Computed values

We ran DFT-PBEsol on Ga2Al2PAs3 (P-4m2) (+0.5% biaxial strain in the (001) plane) (remark: doubtful) and found that its ε(0) is 13.1.
We ran rSCAN on Y8O8STe3 (No. 123) (external pressure of 8 GPa) and found that its calculated lowest direct bandgap is 2.216 eV.
When AlH3 (Pnnm) is measured, the volume is 9.52 Å³/atom (293 K, diffraction). When α-AlH3 is calculated with DFT (LDA), the volume per atom is 7.8 Å^3/atom.
We ran DFT-PBE on MoFeP2 (No. 164) and found that its volume per atom is 13.2 Å^3/atom.
When Ca2CoAg (No. 123) ((001) biaxial strain, ε = -1%) is calculated with DFT-PBEsol, the cell parameter a is 3.407 Å, the lattice constant c is 7.298 Å, the volumetric mass density is 4.842 g cm⁻³, the average nearest-neighbor distance ⟨d_NN⟩ is 2.968 Å, the minimum distance from Ag to its nearest neighbors is 3.140 Å and the d_max from Ag to its first coordination shell is 3.649 Å.
We ran DFT-PBE on CdHgZn2S4 (No. 156) ((0001) biaxial strain, ε = -1%) and found that its harmonic average of the effective mass of holes over crystal directions is 0.312 m_0, its strain energy E_s is 1.668 meV per atom and its half-trace of the in-plane stress tensor (compression negative) is -1.027 GPa.
When CuPdNiIn (No. 216) is calculated with DFT-PBEsol, the density of states within about 0.2 eV of the Fermi energy is 0.545 states/eV per atom and the Fermi-surface average of v_F is 5.907 10⁵ m/s.
We ran DFT-PBEsol on alpha-Ta5Si3 (I4/mcm) (+2.4% biaxial strain in the (001) plane, other dimensions held) and found that its average nearest-neighbor distance ⟨d_NN⟩ is 2.595 Å, its minimum distance from Si to its nearest neighbors is 2.456 Å and its d_max from Si to its first coordination shell is 2.956 Å.
When RbBiZr2O6 (P4/mmm) (on the lattice of KBiZr2O6) is calculated with DFT-PBE, the average nearest-neighbor distance ⟨d_NN⟩ is 2.239 Å and the ⟨d⟩ from the Rb site to its 12 NNs is 3.080 Å.
We ran SevenNet-l3i5 (machine-learned potential) on Si3CGe2 (Imm2) (remark: doubtful: it relaxed to a cell whose proportions differ from the given one's by over 8%) and found that its volume per atom is 17.4 Å^3/atom.
Experimentally, PtAl (P213) has a melting point of 1827 K. When B20 PtAl is calculated with DFT-r2SCAN, the melting point is 1637 K.
When GeSi2 (No. 8) (uniaxially strained by +1.6% along [010], zero transverse strain) is calculated with DFT-PBEsol (remark: doubtful: the gap is so narrow that the bands may be inverted), the harmonic average of the effective mass of holes over crystal directions is 0.240 m_0.
We ran r2SCAN+rVV10 on magnesite (MgCO3) (No. 167) and found that its harmonic average of the effective mass of holes over crystal directions is 3.228 m_0.
When Mo3WSe8 (Pmm2) is calculated with GFN1-xTB (tight binding), the calculated lowest direct bandgap is 1.236 eV.
We ran DFT-PBEsol on ZrMo5N6 (No. 12) and found that its density of states within about 0.4 eV of the Fermi energy is 0.387 states/eV per atom.
When Li2Ni2BiO6 (No. 20) is calculated with PBE+U, the net magnetic moment μ is 0.27 Bohr magnetons per atom.
We ran DFT (LDA) on K2Te (Fm-3m) and found that its average electron effective mass is 0.28 m_0.
When a sheet of In2Sb2S3Te2Se (on the lattice of Bi2Sb2S3Te2Se) is calculated with GLLB-SC, the average electron effective mass is 0.20 m_0.
We ran r2SCAN+D3(BJ) on ordered InSe0.75S0.25 (No. 156) and found that its heat of formation is -0.69 eV per atom.
When TiMoN2 (P-6m2) (+2.4% uniaxial strain along [1-100]) is calculated with DFT-PBE, the cell parameter a is 2.941 Å, the lattice constant c is 5.380 Å, the volumetric mass density is 7.193 g cm⁻³, the average nearest-neighbor distance ⟨d_NN⟩ is 2.143 Å, the minimum distance from N to its nearest neighbors is 2.137 Å and the d_max from N to its first coordination shell is 2.172 Å.
We ran PET-OMat-S (machine-learned potential) on RuNi2Ga (No. 225) (external pressure of 4 GPa) and found that its volume per atom is 12.2 Å^3/atom.
When ZrMoNi6 (No. 25) is calculated with SevenNet-l3i5 (machine-learned potential), the G_H is 42.42 GPa and the polycrystalline Young's modulus (Hill) is 118.3 GPa.
We ran DFT-r2SCAN on PtAg (No. 6) and found that its density of states within about 0.2 eV of the Fermi energy is 0.531 states/eV per atom.
We ran DFT-PBEsol on CuSn (No. 191) (+2.4% biaxial strain in (0001), no Poisson relaxation) and found that its density of states within about 0.2 eV of the Fermi energy is 0.411 states/eV per atom, its strain energy E_s is 11.81 meV per atom and its half-trace of the in-plane stress tensor (compression negative) is 4.097 GPa.
We ran DFT-r2SCAN on La3AgSiS7 (P63) and found that its calculated E_g is 2.26 eV.
We ran AM05 on Pb2TiMnO6 (No. 123) and found that its density of states within about 0.2 eV of the Fermi energy is 0.158 states/eV per atom, its spin polarisation in the vicinity of the Fermi level is 94.60 % and its maximum local spin moment is 2.581 μ_B.
When Na2LiTe3 (No. 63) is calculated with DFT-r2SCAN, the density of states within about 0.4 eV of the Fermi energy is 0.333 states/eV per atom.
In experiments on ZrN (Fm-3m), the volume is 11.99 Å³/atom (diffraction). We ran DFT (LDA) on rock salt ZrN (No. 225) and found that its volume per atom is 11.7 Å^3/atom.
When a 2D sheet of HfSSe is calculated with DFT-PBEsol, the conduction band minimum below the vacuum level is 5.06 eV.
When GaAl2BN4 (No. 156) is calculated with PET-OMAD-S (machine-learned potential), the G_H is 92.75 GPa, the polycrystalline Young's modulus (Hill) is 243.0 GPa, the c11 is 321.7 GPa, the c12 is 190.9 GPa, the c13 is 100.7 GPa and the c33 is 499.6 GPa.
When Hf2ZrSiO8 (No. 119) ((001) biaxial strain, ε = +0.75%) is calculated with vdW-DF-cx, the calculated E_g is 4.30 eV.
When W2MoSi6 (C222) is calculated with PET-OMAD-S (machine-learned potential), the heat of formation is -0.45 eV per atom.